Simulation summary

Zr3MoRu2Si3 (Cm), Nb substituting for Zr (site 1 of 2), 1 in 9 by r²SCAN => lattice parameter a 6.923 Å, b 11.79 Å, length of lattice vector c 3.520 Å, average of the 11 shortest interatomic distances from the doping site 2.842 Å, change in cell volume per atom -0.802 %
orthorhombic Sr3GeO (Imma), silicon substitutional on germanium (Si_Ge), 1 in 8 by HISS => computed widest DOS gap near the Fermi level E_F 0.855 eV, computed highest occupied to lowest unoccupied eigenvalue gap 0.855 eV
NiTe (I4/m), (100) surface, 13.6 Å film by mBEEF => work function 4.7 eV
monoclinic ordered W0.5Mo0.5SeTe (Cm) by r²SCAN+D3(BJ) => heat of formation -0.4 eV per atom
CaY2ZrP4 (P2/m), Nb substituting for Zr, 1 in 4 by vdW-DF2 (remark: doubtful: it includes the strain energy of another functional's geometry) => energy of substitution 1.8 eV
tetragonal Zr2AuAg (P4/mmm), neutral interstitial carbon (C_i), 32-atom cell, from the pure elements by HSE (remark: doubtful: it includes the strain energy of another functional's geometry) => E_form -0.7 eV
tetragonal PtPd6Ag (P4/mmm), copper substitutional on platinum (Cu_Pt), 1 in 4 by SOGGA11 (remark: doubtful: it includes the strain energy of another functional's geometry) => energy of substitution -0.3 eV
rhombohedral ordered In0.5Al0.5P0.5Sb0.5 (R3m), (11-20) surface, 8.4 Å film by DFT-LDA => electron affinity (EA) 4.1 eV
Y4ZnSe3 (Pm-3m), neutral Se interstitial, 32-atom cell, from the pure elements by PET-OMat-S (machine-learned potential) => E_form 0.4 eV
tetragonal Ni3AgAl4 (P4/mmm), iron substitutional on nickel (Fe_Ni) (site 1 of 2), 1 in 12 by r²SCAN => energy of substitution 0.7 eV
NbSn2S6, neutral vacant niobium site (Va_Nb) in a sheet, 36-atom cell by r²SCAN+D3(BJ)-ATM => N(E) within ~0.4 eV of E_F 0.394 states/eV per atom
tetragonal Sr2FeO3Cl (P4/nmm), nitrogen substitutional on oxygen (N_O) (next to 1 Fe), 16.7% N by r²SCAN => lattice parameter a 3.933 Å, length of lattice vector c 14.36 Å, average distance from the dopant site to its nearest neighbor 1.743 Å, change in cell volume per atom -0.164 %
tetragonal TiCo2Al3 (P4/mmm), neutral vacant cobalt site (Va_Co), 24-atom cell, from the pure elements by GGA-PBEsol => E_form 1.3 eV
orthorhombic Zn3Se2Te (C222), indium substitutional on zinc (In_Zn) (next to 3 Se and 1 Te), 1 in 12 by PET-OMat-S (machine-learned potential) => energy of substitution 1.0 eV
hexagonal UPt3, (0001) surface, 5.0 Å film by HSE => computed band gap 0.0 eV; vs expt.: bulk UPt3 (P63/mmc): band gap 0 eV (a metal, no gap)
monoclinic Sr4Li4Cu3AgO8 (Pm) by HSE => mixing energy relative to SrLiCuO2 and SrLiAgO2 in the P-4m2 structure -5.691 meV/atom